DFT results

r2SCAN meta-GGA gives Sr2SnMoO6 (P21/c) a volume per atom of 13.1 A^3/atom.

r2SCAN meta-GGA gives Ti4InCuSe8 (R3m) a volume per atom of 22.2 A^3/atom.

r2SCAN meta-GGA gives Al11FeLa (C2/m) a volume per atom of 16.9 A^3/atom.

r2SCAN+U gives RbPu(AsO4)2 (C2/m) a volume per atom of 18.1 A^3/atom.

r2SCAN meta-GGA predicts that TaCeLaN4 (Cmcm) has a volume per atom of 14.6 A^3/atom.

r2SCAN meta-GGA predicts that Zn8PdMg3 (R3m) has a volume per atom of 15.3 A^3/atom.

r2SCAN meta-GGA gives Y8CSe3S4 (R-3m) a volume per atom of 21.8 A^3/atom.

r2SCAN meta-GGA gives BiAgFr2F6 (Fm-3m) a volume per atom of 20.9 A^3/atom.

r2SCAN meta-GGA gives Ga4Ni3Co (I4/mmm) a volume per atom of 11.9 A^3/atom.

r2SCAN meta-GGA predicts that Bi2CuPd8 (C2/m) has a volume per atom of 16.3 A^3/atom.

r2SCAN meta-GGA predicts that Mg2La5 (C2/m) has a volume per atom of 34.7 A^3/atom.

r2SCAN+U gives V3Ra2HP6O22 (P-1) a volume per atom of 13.1 A^3/atom.

r2SCAN+U+rVV10 gives FeNa6Br6Cl2 (Fm-3m) a volume per atom of 25.4 A^3/atom.

r2SCAN meta-GGA predicts that RhLaNaH5 (P4/nmm) has a volume per atom of 12.8 A^3/atom.

In experiments on K2WO9P2 (C2/c), the volume is 15.08 Å³/atom (diffraction). r2SCAN meta-GGA predicts that K2WO9P2 (C2/c) has a volume per atom of 15.2 A^3/atom.

r2SCAN+rVV10 gives Ag2Ba5N (Fmmm) a volume per atom of 39.2 A^3/atom.

r2SCAN meta-GGA gives Cr5ZnSe8 (F-43m) a volume per atom of 21.1 A^3/atom.

r2SCAN+rVV10 predicts that BiK2Rb (Fm-3m) has a volume per atom of 39.7 A^3/atom.

r2SCAN meta-GGA gives Mg4Pd5Bi4 (R3m) a volume per atom of 21.2 A^3/atom.

r2SCAN meta-GGA gives Rb2Rh(NO3)5·H2O (P-1) a volume per atom of 13.3 A^3/atom.

r2SCAN meta-GGA predicts that PrCoAl4 (Pmma) has a volume per atom of 17.7 A^3/atom.

In the lab, PuBr3·6H2O (P2/c) shows a volume of 12.68 Å³/atom (141 K, diffraction). r2SCAN+rVV10 predicts that PuBr3·6H2O (P2/c) has a volume per atom of 12.3 A^3/atom.

r2SCAN meta-GGA predicts that LaCdB5O10 (P21/c) has a volume per atom of 9.8 A^3/atom.

r2SCAN+rVV10 predicts that ScPSe2S2 (P-1) has a volume per atom of 23.2 A^3/atom.

r2SCAN+rVV10 gives Zr7Cs2CI18 (R-3) a volume per atom of 35.1 A^3/atom.

r2SCAN+U+rVV10 predicts that CrSiF6·4H2O (P21/c) has a volume per atom of 8.8 A^3/atom.

r2SCAN+U predicts that MoBaF6 (R-3) has a volume per atom of 17.7 A^3/atom.

r2SCAN meta-GGA predicts that Ru2La5 (C2/c) has a volume per atom of 30.1 A^3/atom.

r2SCAN meta-GGA predicts that MgSn2 (I41/amd) has a volume per atom of 25.3 A^3/atom.

r2SCAN meta-GGA gives Sc10C3Bi4 (I4/mmm) a volume per atom of 20.2 A^3/atom.

r2SCAN+rVV10 predicts that ordered KNaSe0.5S0.5 (P4mm) has a volume per atom of 26.8 A^3/atom.

r2SCAN+rVV10 predicts that SnPb2CaBr8 (P2/m) has a volume per atom of 34.7 A^3/atom.